- Ca₂₃ThHfW₇O₄₈ [P1̄]: r2SCANh computed E_gap 3.3 eV
- LiSiBO₄ [I4̄]: DD-r2SCANH computed E_gap 11.0 eV
- MgHg4Te5 [I-4m2]: HSE06 computed E_gap 0.5 eV
- PbBiCuO₂Te [P4/nmm]: HSE06 computed E_gap 0.2 eV
- Ca₉Si₄O₁₆(O₂) [P2₁]: HSE06 computed E_gap 5.1 eV
- Zn₁₆ReP₇N₂₄ [Cm]: r2SCANh computed E_gap 1.8 eV
- K₁₁Zn₈InF₂₈ [C2/m]: HSE06 computed E_gap 4.9 eV
- RbHf₄N₅ [R3̄m]: HSE06 computed E_gap 0.0 eV
- Be4ThO6 [I-42m]: HSE06 computed E_gap 5.5 eV
- Ni₃Ge₂Sb [P6/mmm]: LDA computed E_gap 0.0 eV
- LiCu₃Ti₄O₁₂ [Im3̄]: r²SCAN computed E_gap 0.0 eV
- Ca₂HfSiO₆ [P2₁/c]: HSE06 computed E_gap 6.7 eV
- GaVO₃(OH)₂ [P1̄]: r2SCAN+rVV10 computed E_gap 3.7 eV
- Ag₂CdSiS₄ [I4̄2m]: r²SCAN computed E_gap 1.4 eV; vs experimental value: Ag2CdSiS4 (Pmn21): band gap 2.56 eV (powder, diffuse reflectance)
- orthorhombic Cu₈SiS₆: HSE06 computed E_gap 1.9 eV; vs experimental value: Cu8SiS6 (phase matching PDF 00-039-1198, Pmn21): band gap 1.84 eV (film, photoluminescence)
- Sc₂Zr₃N₆ [C2/m]: r²SCAN computed E_gap 0.9 eV
- K4LiMg2GaAs4 [I-42m]: HSE06 computed E_gap 1.9 eV
- BaGd6Sc7O13F [R3]: HSE06 computed E_gap 0.8 eV
- LaPrF₆ [P321]: HSE06 (remark: 4f levels left out) computed E_gap 9.8 eV
- Mg₈Be₈Sn₁₆BiP₃₁ [P1]: r2SCANh computed E_gap 1.7 eV
- MoSn15Ge8Si7As [P1]: r2SCANh computed E_gap 0.1 eV
- Li₇TaO₆ [R3]: HSE06 computed E_gap 6.1 eV
- dipotassium dimolybdate (K₂Mo₂O₇) [Cmce]: HSE06 computed E_gap 4.6 eV
- GeNb2Te4 [P21/c]: HSE06 computed E_gap 0.2 eV
- BaHfV₂O₈ [C2/m]: HSE06 computed E_gap 4.7 eV
- AlO(OH) [Pnma]: HSE06 computed E_gap 7.4 eV
- MgNi₂O₃ [Immm]: r2SCAN+U computed E_gap 3.7 eV
- stannite-type AZTS: DD-r2SCANH with spin-orbit coupling computed E_gap 1.5 eV
- MgZn3Po4 [P-43m]: HSE06 with spin-orbit coupling computed E_gap 0.0 eV
- Sr₁₂Ge₃SiO₈ [P4₂/nmc]: HSE06 computed E_gap 1.5 eV
- Sr2VO4I [Pbcm], start: r²SCAN: GW (G₀W₀@r2SCAN) computed E_gap 5.5 eV
- Ba₁₁SrLu₂₃AgO₄₈ [P1]: HSE06 computed E_gap 1.8 eV